Calculated properties

tetragonal Fe2Pt3Pd3 (#99) | DFT (PBEsol) | V/N 14 Å3/atom
InScAl2N4 (P3m1), at 9 GPa | r2SCAN meta-GGA | V/N 12 Å3/atom
cubic Zr4Co4BiSb3 (#215) | DFT (PBE) | V/N 19 Å3/atom
tetragonal InAlSb2 (#115) | PET-MAD-S 1.6+D3(BJ) (machine-learned potential) | V/N 32 Å3/atom
CsHgBr3 (Pm-3m), -3% uniaxial strain along [111] | LAK | V/N 36 Å3/atom; vs experiment: unstrained CsHgBr3 (Pm-3m): volume = 38.42 Å³/atom (diffraction)
fcc Pd | GFN1-xTB (tight binding) | V/N 16 Å3/atom; vs experiment: volume = 14.75 Å³/atom (diffraction)
orthorhombic TiMo (#65), -2.4% uniaxial strain along [010] | EAM (force field) (remark: doubtful: it relaxed to a cell whose proportions differ from the given one's by over 8%) | V/N 16 Å3/atom
cubic Sn3PbTe4 (#221) | SevenNet-0 (machine-learned potential) | V/N 34 Å3/atom
orthorhombic BiOBr (#62) | PET-OMat-S (machine-learned potential) | V/N 23 Å3/atom; vs experiment: BiOBr (P4/nmm): volume = 20.64 Å³/atom (diffraction)
rhombohedral NaAgClBr (#160) | r2SCAN meta-GGA | V/N 23 Å3/atom
monoclinic Sn2SeTe (#8), -1.5% uniaxial strain along [001] | rSCAN | V/N 31 Å3/atom
MgZn7O8 (Pm), -1% uniaxial strain along [001] | DFT (PBE) | V/N 12 Å3/atom
rhombohedral Sb (#166), at 6 GPa | MACE-MPA-0 (machine-learned potential) (remark: doubtful) | V/N 27 Å3/atom; vs experiment: Sb (R-3m) at ambient pressure: volume = 30.14 Å³/atom (diffraction)
GeSi5C6 (P3m1), -3% biaxial strain in the (0001) plane | SevenNet-l3i5 (machine-learned potential) | V/N 10 Å3/atom
rhombohedral SnHgSTe (#160) | DFT (PBEsol) | V/N 33 Å3/atom
tetragonal NaLaTi2O6 (#123), +2% biaxial strain in the (110) plane | r2SCAN meta-GGA | V/N 12 Å3/atom